Computed values

[optB86b-vdW] CdP₄ (P2₁/c): heat of formation = -0.1 eV per atom
[BEEF-vdW] Bi₂Hg₃S₂Cl₈ (C2/m): heat of formation = -0.8 eV per atom
[LDA] zero-dimensional perovskite Cs₄PbBr₆: heat of formation = -1.6 eV per atom
[r²SCAN] orthorhombic BaCO₃ (Pnma): heat of formation = -2.5 eV per atom [experiment: formation enthalpy -1213 kJ/mol (witherite)]
[r²SCAN] Cr3C2 (Pnma): heat of formation = 0.0 eV per atom [experiment: formation enthalpy -87.8 kJ/mol (orthorhombic, 298 K)]
[revPBE] La5Si3 (I4/mcm): heat of formation = -0.6 eV per atom
[optB86b-vdW] RhSn2 (I4/mcm): heat of formation = -0.4 eV per atom
[revPBE] Ca₃Al₂Si₃O₁₂ (Ia3̄d): heat of formation = -2.8 eV per atom [experiment: formation enthalpy -6640 kJ/mol (grossular, 298.15 K)]
[RPBE] Ca₅(PO₄)₃F (P6₃/m): heat of formation = -2.8 eV per atom [experiment: formation enthalpy -13744 kJ/mol for Ca10(PO4)6F2 (apatite, 298.15 K)]
[rVV10] FeCr₂O₄ (Fd3̄m): heat of formation = -1.9 eV per atom [experiment: formation enthalpy -1444.7 kJ/mol, or -2.139 eV/atom (chromite, 298 K)]
[RPA] B33 ZrPd, using the r²SCAN-relaxed structure (remark: from hcp Zr): heat of formation = -0.7 eV per atom [experiment: ZrPd (Cm): formation enthalpy -122.6 kJ/mol (high-temperature mixing calorimetry at 1400 K)]
[r2SCANh] BaFe₂Se₃ (Pnma): heat of formation = -1.2 eV per atom
[vdW-DF2] Rb₂In₂(Te₄O₁₀)(TeO₃)₂ (P1̄): heat of formation = -1.4 eV per atom
[AM05] LaIn₃ (Pm3̄m): heat of formation = -0.5 eV per atom [experiment: formation enthalpy -49.94 kcal/mol, or -0.5414 eV/atom (AuCu3 type, 298 K, DTA)]
[LDA] geikielite (MgTiO3) (R-3): heat of formation = -3.3 eV per atom [experiment: formation enthalpy -1572.6 kJ/mol (298.15 K, solution calorimetry)]
[SCAN] CuAu-I-type MnPt: heat of formation = -0.8 eV per atom